Calculated properties

1. LaAlSn (P-6m2): r²SCAN calculated band gap 0.0 eV
2. Hf2Zr3S3 (P-6m2): GGA-PBEsol logarithmic mean energy of the phonons that couple 16.8 meV, London penetration depth without defects 128 nm, coherence length without defects 632 nm, product of λ and the phonons' mean square energy 181 meV²
3. KMgP (P4/nmm): HSE formation energy -0.7 eV per atom
4. LaRuSi (P4/nmm): r²SCAN volume 22 Å³ per atom; vs lab value: volume = 20.92 Å³/atom (diffraction)
5. Fe3AlH (Pm-3m): r²SCAN lowest plasma frequency of any direction 5.31 eV, highest plasma frequency of any direction 5.31 eV, root-mean-square Fermi velocity 5.00 10⁵ m/s, resistivity times mean free path 9.4 10⁻¹⁶ Ω m², resistivity times mean free path, along the best axis 9.4 10⁻¹⁶ Ω m², resistivity times mean free path, along the worst axis 9.4 10⁻¹⁶ Ω m²
6. ZnBeI₄ (I-4): HSE calculated least direct gap 4.34 eV
7. BiThO₂(IO₄) (Pc): r²SCAN electronic permittivity 5.21
8. NaAcSb₂S (P4/nmm): r²SCAN+rVV10 density 6.49 g/cm³, cohesive energy 3.99 eV/atom, states at Fermi level 0.244 per eV per atom